Calculated properties

Crystal; Symmetry; System; measured; Theory; Remark; Volume [Å³/atom]
LaAlTeSe; Pm; -1.5% uniaxial strain along [010]; -; r2SCAN meta-GGA; -; 27.4
Pd6In2SnSb; P-6m2, #187; -; -; GAM; -; 20.0
C6H8N2Se2; P2_1/c, #14; -; -; r2SCAN+D3(BJ); -; 11.5
geikielite (MgTiO3); R-3; -4.5% uniaxial strain along [0001]; unstrained MgTiO3 (R-3): volume = 10.26 Å³/atom (diffraction); SevenNet-l3i5+D3(BJ) (machine-learned potential); -; 10.0
Cu2InSn; Pmc2_1, #26; -; -; PET-OMat-S (machine-learned potential); -; 18.4
CaCo2Ge2; I4/mmm, #139; -; -; PET-OMat-S (machine-learned potential); -; 16.4
C7H3IN4; P2_1, #4; at 4.5 GPa; C7H3IN4 (P21) at ambient pressure: volume = 13.22 Å³/atom (100 K, diffraction); rVV10; -; 10.9
rock salt hafnium nitride; Fm-3m, #225; -; volume = 11.53 Å³/atom (diffraction); vdW-DF; -; 12.1
Pt3PdCo4; P4mm; -; -; EAM (force field); -; 12.9
Ta2MnPd9; I4/mmm, #139; -; -; r2SCAN meta-GGA; not the ground state; 15.1
ordered Ge0.5Sn0.5Ti2C2; I-4, #82; -; -; MACE-MPA-0 (machine-learned potential); -; 15.3
Y4GeBiSe2; P2/m, #10; -; -; r2SCAN meta-GGA; -; 26.4
ZrV6Mn2; C2/m, #12; -; -; PET-OMat-S (machine-learned potential); -; 13.7
ordered In4Al0.5Ga0.5P3Bi2; C2, #5; -; -; PET-OMAD-S (machine-learned potential); -; 28.7
VMnAl2; P4/mmm; -1.5% biaxial strain in the (001) plane; -; r2SCAN meta-GGA; doubtful; 13.7
Na2UF6; Immm, #71; -; Na2UF6 (P3): volume = 13.01 Å³/atom (diffraction); DFT (PBEsol); -; 14.0